Computed values

rSCAN predicts that PbSiGe2 in R3m (remark: doubtful: it includes the strain energy of another functional's geometry) has a formation energy from the elements of 0.23 eV per atom.
AM05+U predicts that EuBi3 in P4/mmm has a near-Fermi-level density of states (DOS, window half-width ≈ 0.4 eV) of 0.530 states/eV per atom and a maximum local spin moment of 6.767 μB.
PBE gives Zr3Al3C5 in P63/mmc (on the lattice of Ti3Al3C5) a near-Fermi-level density of states (DOS, window half-width ≈ 0.4 eV) of 0.085 states/eV per atom.
PBE0@PBE predicts that Cs2SnBrClI4 in I4mm has a computed energy gap of 1.98 eV.
LDA predicts that BaHF in F-43m has a formation energy from the elements of -2.35 eV per atom.
HSE06@PBE predicts that Ge2CO6 in C222 has a computed direct band gap of 5.491 eV.
PBE gives Ti3Co3Si2Ge in P-6 (+2% biaxial strain in the (0001) plane, other dimensions held) a mean NN distance of 2.455 Å, a min. Ti–1NN distance of 2.592 Å and a first-shell Ti bond distance (max.) of 3.269 Å.
PBE gives InAl3N4 in P3m1 (on the lattice of GaAl3N4) an ε(0) of 9.0.
optB88-vdW gives Ti2SiGe in P-6m2 (-1.6% biaxial strain in the (0001) plane) a Fermi-surface average of vF of 3.075 10⁵ m/s and a mean biaxial stress (tension positive) of -1.813 GPa.
MACE-MPA-0+D3(BJ) (machine-learned potential) predicts that ScInAl2O6 in Cm has a mean atomic volume of 11.6 Å³/atom.
In experiments on unstrained SiC (α, P63mc), the hole mass is 1 m_e (weighted average). GFN1-xTB (tight binding) predicts that 27R-SiC (+2.4% biaxial strain in the (0001) plane) has a harmonic mean of the directional hole effective masses of 0.752 m0.
PBEsol gives CoMnSb in I-4m2 (remark: not the ground state) a mean atomic volume of 15.9 Å³/atom.
PBEsol gives Ga2CS in R3m (-2% uniaxial strain along [0001]) a mean atomic volume of 16.0 Å³/atom.
Experimentally, Cr2O3 (corundum, R-3c) has a smallest direct gap of 3.2 eV (film, 300 K, UV-Vis-IR absorption). Experimentally, unstrained Cr2O3 (corundum, R-3c) has an ordered moment of 2.76 μB (for Cr, extrapolated to 0 K). HSE06 predicts that eskolaite (Cr2O3) (+2.25% uniaxial strain along [11-20]) has a computed direct band gap of 4.455 eV and a maximum local spin moment of 2.378 μB.
PBEsol gives CrNbTe4 in Cmmm (remark: doubtful) a maximum local spin moment of 2.430 μB.
PBE gives CaPbZr2O6 in P4/mmm a length of lattice vector a of 4.160 Å, a cell parameter along the c axis of 8.329 Å, a density of 6.058 g cm⁻³ and a mean NN distance of 2.241 Å.